- monoclinic Si2GeO6 (C2, monoclinic): TPSS calculated electronic band gap 4.8 eV
- orthorhombic ZnSiN2 (Pna21), (010) surface, 9.4 Å film: HSE06@PBE calculated electronic band gap 4.0 eV
- orthorhombic InSc4N5 (Immm, orthorhombic): PBEsol calculated electronic band gap 0.5 eV
- (010) orthorhombic Mo2C surface (Pbcn, orthorhombic), d_slab = 12.1 Å: PBEsol calculated electronic band gap 0.0 eV; vs measured: bulk Mo2C (Pbcn): band gap = 0 eV (a metal, no gap)
- trigonal WSSe (P-3m1, trigonal), 2D form, 3 layers thick: HSE06@PBE calculated electronic band gap 1.5 eV; vs measured: WSSe (P3m1): optical gap = 1.84 eV (film, 1 layer, photoluminescence band centre)
- Sb2Se2Te (R-3m): PBE0@PBE calculated electronic band gap 0.9 eV
- (100) β-Ga2O3 surface, d_slab = 17.7 Å: LDA calculated electronic band gap 2.4 eV; vs measured: bulk Ga2O3 (β, C2/m): optical gap = 4.7 eV (single crystal, (100) face, UV transmission)
- monoclinic MoWS4 (Cm, monoclinic), 2D form, 1 layer thick: r²SCAN+D3(BJ) calculated electronic band gap 1.8 eV; vs measured: MoWS4 (alloy, P63/mmc): optical gap = 1.87 eV (1 layer, reflectance contrast at room temperature)
- MoSeTe (P63mc), sheet, 2 layers: rSCAN calculated electronic band gap 0.8 eV
- antiperovskite SnSr3O: HSE06 calculated electronic band gap 0.2 eV
- (110) cubic ReTe2 surface (Pa-3, cubic), d_slab = 4.6 Å: PBEsol calculated electronic band gap 0.0 eV
- (010) orthorhombic Al5Cu3Ir surface (Imm2, orthorhombic), d_slab = 13.0 Å: PBEsol calculated electronic band gap 0.0 eV
- orthorhombic In2TeSe (Pmn21, orthorhombic), 2D form, 2 layers thick: rev-vdW-DF2 calculated electronic band gap 0.8 eV
- CdMgICl3, 2D form: HSE06@PBE calculated electronic band gap 4.4 eV
- (110) CsCl-type FeV surface, d_slab = 12.2 Å: PBE (remark: doubtful) calculated electronic band gap 0.0 eV
- SnS2 (Fd-3m), (001) surface, 5.3 Å film: PBE0@PBE calculated electronic band gap 2.8 eV; vs measured: bulk SnS2 (P-3m1): optical gap = 2.29 eV (300 K, piezoreflectance)
- GeO2 (P6422): HSE06@PBE calculated electronic band gap 4.9 eV; vs measured: GeO2 (rutile, P42/mnm): band gap = 4.68 eV
- (001) MoPt2-type Pt2V surface, d_slab = 16.9 Å: PBEsol calculated electronic band gap 0.0 eV
- YGaSc3N5 (Cm): HSEsol calculated electronic band gap 1.6 eV
- (10-10) 2H-SiC surface, H-terminated 21.4 Å slab: GLLB-SC calculated electronic band gap 4.1 eV; vs measured: bulk SiC (2H, P63mc): band gap = 3.3 eV
- trigonal Tl9ScYLa (P3m1, trigonal): LAK calculated electronic band gap 0.0 eV
- B2 RbCl: PBE calculated electronic band gap 5.1 eV; vs measured: RbCl (NaCl structure, Fm-3m): band gap = 8.5 eV
- MoTa, (010)-oriented slab, ~14 Å slab cut parallel to {110} of the cubic parent structure, with W occupying the outermost Ta sites: r2SCAN calculated electronic band gap 0.0 eV
- (11-20) CuPt-ordered In2PAs surface (R3m, rhombohedral), d_slab = 8.5 Å: HSE06@PBE calculated electronic band gap 1.6 eV
- TiB (Pnma), (001) surface, 9.1 Å film: PBEsol calculated electronic band gap 0.0 eV; vs measured: bulk TiB (Pnma): band gap = 0 eV (a metal, no gap)
- rhombohedral GaInS2 (R3m, rhombohedral), 2D form, 1 layer thick: r²SCAN+D3(BJ) calculated electronic band gap 2.4 eV
- Ta5NbSb2 (P-4m2): PBE calculated electronic band gap 0.0 eV
- CaCdF4 (P4/mmm), (101) surface, 6.4 Å film: PBE0@PBE calculated electronic band gap 7.1 eV
- Ni4GeSi (Pmn21): PBE calculated electronic band gap 0.0 eV
- cubic Si3Ge5 (P-43m, cubic): LDA calculated electronic band gap 0.2 eV
- Si2CGe (Pmn21), (110) surface, 12.7 Å film: vdW-DF-C09 calculated electronic band gap 0.2 eV
- CdInAlO4 (R3m): HSE06 calculated electronic band gap 2.6 eV